trigonal IrTe2
functional: optB88-vdW
volume: 26.3 Å³ per atom
experiment: IrTe2 (C2): volume = 23.77 Å³/atom (100 K, diffraction)

Ge3N2O3 [Cmc21]
functional: PBEsol
volume: 10.9 Å³ per atom

In6Ga2Se5S3 [Pm], (001) biaxial strain, ε = -2.4%
functional: PET-OMat-S+D3(BJ) (machine-learned potential)
volume: 26.2 Å³ per atom

Heusler LiNi2Sn
functional: r2SCAN
volume: 13.1 Å³ per atom
experiment: volume = 13.25 Å³/atom (diffraction)

ordered Sc0.5Al0.5N [P4/mmm]
functional: LDA
volume: 9.7 Å³ per atom

ordered In0.5Al0.5N [Pmn21], at 6 GPa
functional: PBE
volume: 12.6 Å³ per atom

YAuH2F2 [R3m]
functional: PBE+D3(BJ)
volume: 15.4 Å³ per atom

ordered Ge0.25Sn0.75O2 [Pmmm]
functional: PW91
volume: 12.3 Å³ per atom

Tl5Te3 [I4/mcm], -2% biaxial strain in the (100) plane
functional: PBEsol
volume: 29.9 Å³ per atom
experiment: unstrained Tl5Te3 (I4/mcm): volume = 31.44 Å³/atom (diffraction)

ordered V3Ge0.5Si0.5 [Pm-3]
functional: PET-OMat-S (machine-learned potential)
volume: 13.3 Å³ per atom

GaAlN2 [P3m1]
functional: PET-OMAD-S (machine-learned potential)
volume: 10.9 Å³ per atom

barium monoferrite (BaFe2S4), (001) biaxial strain, ε = +1.6%
functional: MACE-MPA-0 (machine-learned potential)
volume: 21.2 Å³ per atom

Li2TaNbO6 [R3]
functional: MACE-MPA-0 (machine-learned potential)
volume: 11.7 Å³ per atom

greenockite (CdS)
functional: SevenNet-0 (machine-learned potential)
volume: 26.3 Å³ per atom
experiment: volume = 25.12 Å³/atom (diffraction)

orthorhombic Mo2C, +1.5% uniaxial deformation along [100]
functional: PET-MAD-S 1.6 (machine-learned potential)
volume: 12.5 Å³ per atom

Co4Ag [C2]
functional: EAM (force field)
volume: 12.5 Å³ per atom

Li3NbS4 [P-43m], (001) biaxial strain, ε = +0.75%
functional: PBEsol
volume: 27.5 Å³ per atom

InTe [P63/mmc]
functional: PET-OMat-S+D3(BJ) (machine-learned potential)
volume: 35.4 Å³ per atom
experiment: InTe (Fm-3m): volume = 29.22 Å³/atom (diffraction)

ordered Ta0.375Nb0.625 [Pmmm]
functional: LDA
volume: 17.2 Å³ per atom

GeBiGa3Te7 [P3m1]
functional: rVV10
volume: 30.1 Å³ per atom

Sr2Pd2Zn [C2/c]
functional: r2SCAN
volume: 24.0 Å³ per atom

GaBAs2 [R3m], at 3 GPa
functional: LDA
volume: 17.4 Å³ per atom

Ni2HfSnO6 [R3]
functional: PBE
volume: 11.5 Å³ per atom

SrTiO2Se [Pmm2]
functional: SevenNet-0 (machine-learned potential)
volume: 18.2 Å³ per atom